CoTa2O6 [P42/mnm]
functional: r2SCAN+D3
volume: 11.5 Å³/atom
measured: volume = 11.43 Å³/atom (diffraction)

Li2GeO3 [Cmc21]
functional: r2SCAN meta-GGA
volume: 10.6 Å³/atom
measured: volume = 10.66 Å³/atom (diffraction)